Calculated properties

Compound; Space group; System; Method; Remark; Result; experimental value
wurtzite manganese telluride(11-20) surface; -; film thickness 4.4 Å; DFT-r2SCAN; "not the ground state; doubtful: it includes the strain energy of another functional's geometry"; surface energy 0.33 J/m²; -
cadmium pyroborate; P-1; Hg replacing B (HgB) (site 1 of 2), substituted fraction x = 1/8; DFT-PBEsol; -; "net spin moment of the cell 1 μB; largest spin moment on one atom 0.255 μB"; -
Al9Cu2Ir; P4/mmm; neutral Al-on-Cu antisite (AlCu), 48-atom cell, chemical potentials of the pure elements; DFT-r2SCAN; -; formation energy 0.19 eV; -
Ti6Bi2N; P-3m1; -; DFT-r2SCAN; -; density of states within about 0.2 eV of the Fermi level 0.962 states/eV per atom; -
Mg2Mo3O8; P63mc; Ag substituting for Mg (6-fold site), 1 in 4; DFT-HSE06; doubtful: a label or description may not fit the structure that was computed; "computed widest gap near the Fermi level 1.414 eV; computed gap between filled and empty levels 0.000 eV"; -
CeAgAs2; P4/nmm; -; DFT-PBEsol; -; volume 20.3 Å³ per atom; volume = 21.88 Å³/atom (diffraction)
CdZn3Ag4Sc8; Fmm2; -; PET-OMat-S (machine-learned potential); -; volume 20.0 Å³ per atom; -
AlGa3Sr2; P-6m2; neutral Al self-interstitial (Al(i)), 24 atoms per supercell; DFT-PBEsol; -; density of states within about 0.4 eV of the Fermi level 0.469 states/eV per atom; -
RbH3O2; Cc; Se replacing O (SeO) (3-fold site), substituted fraction x = 1/12; DFT-PBEsol; -; substitution energy 2.21 eV; -
Sn3InAg12; P4/mmm; -; DFT (LDA); -; density of states within about 0.4 eV of the Fermi level 0.325 states/eV per atom; -
Mo4WN5; P-6m2; neutral vacancy on the N sublattice (VN) (site 2 of 3), 40-atom cell, chemical potentials of the pure elements; DFT-HSE06; doubtful: it includes the strain energy of another functional's geometry; formation energy -0.37 eV; -
BiAgSBr2; Cmcm; As replacing S (AsS), substituted fraction x = 1/6; HSE06+D3(BJ); -; "computed widest gap near the Fermi level 0.800 eV; computed gap between filled and empty levels 0.000 eV"; -